| Compound | Space group | Case | Functional | Remark | Result | experiment |
|---|---|---|---|---|---|---|
| kesterite Cu2ZnSnSe4 | I-4 | -1.5% biaxial strain in the (001) plane | PBE+D3(BJ) | - | volume 23 Å³/atom | unstrained Cu2ZnSnSe4 (I-42m): volume = 22.93 Å³/atom (diffraction) |
| orthorhombic Bi2Se3 | Pnma | -4.5% isotropic strain within the (010) plane | LDA | doubtful | hole mass (harmonic mean over directions) 0.374 m_e | unstrained Bi2Se3 (R-3m): hole mass = 0.12 m_e |
| TaHfCN | R3m | on the lattice of TaNbCN | LDA | - | density of states within about 0.2 eV of the Fermi level 0.275 states/eV per atom; mean Fermi velocity 8.238 10⁵ m/s | - |
| tetragonal Hf2VCo | P4/mmm | - | MACE-MPA-0 (machine-learned potential) | - | bulk modulus 121 GPa | - |
| cubic SnC | Fm-3m | - | PET-MAD-S 1.6 (machine-learned potential) | doubtful: it includes the strain energy of another functional's geometry | formation energy 1.2 eV/atom | - |
| CoPdNi2Ge4 | Pm | - | optB86b-vdW | - | density of states within about 0.2 eV of the Fermi level 0.312 states/eV per atom | - |
| orthorhombic La2InAl2Sb | Imm2 | -3% isotropic strain within the (001) plane | r²SCAN | - | energy relative to the unstrained cell 16.97 meV/atom; mean in-plane stress, positive in tension -3.341 GPa | - |
| tetragonal NaLaCrO4 | P4/nmm | - | PBE+U | - | largest spin moment on one atom 2.080 μB | - |
| rock-salt InN | Fm-3m | - | optB88-vdW | - | shear modulus (Hill average) 97.91 GPa; Young's modulus (Hill average) 244.3 GPa; elastic constant C11 259.7 GPa; elastic constant C12 112.0 GPa; elastic constant C44 118.2 GPa | - |
| Hf2ZrS2Se4 | - | two-dimensional (2D) nanosheet, uniaxially strained in-plane by +1.5%, normal to a shortest lattice vector | LDA | - | hole mass (harmonic mean over directions) 0.191 m_e | - |
| monoclinic ordered Sn0.125Si0.875C | Pm | - | GGA-PBEsol | doubtful: it includes the strain energy of another functional's geometry | formation energy -0.1 eV/atom | - |
| AlInO3 | R-3c | - | SevenNet-0 (machine-learned potential) | without LO-TO splitting | highest zone-center phonon 654 cm-1 | - |
| tetragonal TaVO5 | I4mm | - | PBEsol+U | - | computed band gap 0.2 eV | - |
| cubic GaAs | Pa-3 | keeping the InAs lattice | GFN1-xTB (tight binding) | - | shear modulus (Hill average) 22.22 GPa; Young's modulus (Hill average) 55.45 GPa; elastic constant C11 68.61 GPa; elastic constant C12 20.62 GPa; elastic constant C44 21.11 GPa; Poisson's ratio (Hill average) 0.248 | unstrained GaAs (F-43m): Young's modulus = 118 GPa, Poisson's ratio = 0.25; unstrained GaAs (phase not stated): shear modulus = 46.6 GPa (isotropic average) |
| TiTaC2 | C2/m | - | r²SCAN | - | density of states within about 0.2 eV of the Fermi level 0.274 states/eV per atom | - |
| rhombohedral WS2 | - | - | LDA | - | volume 17 Å³/atom | volume = 17.74 Å³/atom (diffraction) |